C4H11N2O6P (P21): theory against experiment

Volume
- expt.: 9.59 Å³/atom (295 K, diffraction)
- calculated, r²SCAN+rVV10: 9.08 Å³/atom